orthorhombic ZrNb2TaSi8 in C222, ε_biax = +3.6% in the (001) plane by PET-OMAD-S (machine-learned potential) -> average volume per atom 15.6 A^3/atom
orthorhombic Cu3AsS4 in Pmn2_1, ε_biax = -0.75% in the (001) plane by GGA-PBEsol -> average volume per atom 17.6 A^3/atom; vs observed: unstrained Cu3AsS4 (Pmn21): volume 18.27 Å³/atom (diffraction)